First-principles data

tetragonal Ni4CoSi10 [I4/m, tetragonal], (001) plane strained biaxially by +2%, remaining dimensions unchanged by GFN1-xTB (tight binding) => E(ε) − E(0) 4.940 meV/atom, avg. in-plane stress (+ = tension) 2.243 GPa
Co2Au3 [R-3m] by MACE-MPA-0 (machine-learned potential) => c44 39.91 GPa, Poisson's ratio from the Hill-averaged bulk and shear moduli 0.379, polycrystalline longitudinal elastic wave velocity v_l 3.671 km/s, polycrystalline transverse sound velocity 1.623 km/s, θ_D from elastic constants 218.6 K
LiOH [P4/nmm] by PBE+D3(BJ) (remark: doubtful) => c 4.063 Å [measured: a = 3.553, c = 4.348 Å (298 K, X-ray powder diffraction)]
rhombohedral Hf3Si3N8 [R3, rhombohedral], under +3.38% shear between [0001] and [1-100] by PBE0@PBE => calculated smallest direct gap 4.770 eV